Simulation summary

PET-OMat-S (machine-learned potential) gives Y5O7 (C2/m) (uniaxially strained by +1.5% along [010]) a strain energy of 1.792 meV atom⁻¹ and a uniaxial normal stress (compression negative) of 2.753 GPa.

rev-vdW-DF2 predicts that Pt3TeS3Se2 (P3m1) has an average volume per atom of 19.7 A^3/atom.

SG4 gives ZnIrBr6 (P3) (remark: doubtful: it includes the strain energy of another functional's geometry) a ΔH_f of -0.43 eV/atom.

HSE predicts that Sc2NbSbO8 (Cmmm) has a calculated energy gap of 3.05 eV.

r²SCAN gives V2Au2Al3Ga (Fmmm) (in the Ti2Au2Al3Ga lattice) a density of states within about 0.2 eV of the Fermi energy of 0.457 states/eV per atom.

rev-vdW-DF2 predicts that Sb2As2Te3 (Pm) has a calculated energy gap of 0.00 eV.

r2SCAN+rVV10 gives Zr2MnZn (P4/mmm) (5 GPa) an average volume per atom of 16.4 A^3/atom.

r²SCAN predicts that Au8Ag3 (C2/m) has a density of states within about 0.4 eV of the Fermi energy of 0.253 states/eV per atom, a Voigt–Reuss–Hill shear modulus of 25.88 GPa, a polycrystalline Young's modulus (Hill) of 73.08 GPa, a ν (Hill average) of 0.412, a polycrystalline longitudinal elastic wave velocity v_l of 3.245 km/s and a transverse sound velocity v_t of the polycrystalline aggregate of 1.255 km/s.

r²SCAN gives RuPtAl2 (P4/mmm) a density of states within about 0.2 eV of the Fermi energy of 0.149 states/eV per atom.

HSE gives chalcopyrite CuGaSe2 (I-42d) an average volume per atom of 22.2 A^3/atom. When it is measured, the volume is 21.76 Å³/atom (293 K, diffraction).

GGA-PBEsol gives Fe5GaAl2 (P42/mmc) an average volume per atom of 11.2 A^3/atom.

r2SCAN+rVV10 predicts that TaCu5 (C2/m) has a ΔH_f of 0.11 eV/atom.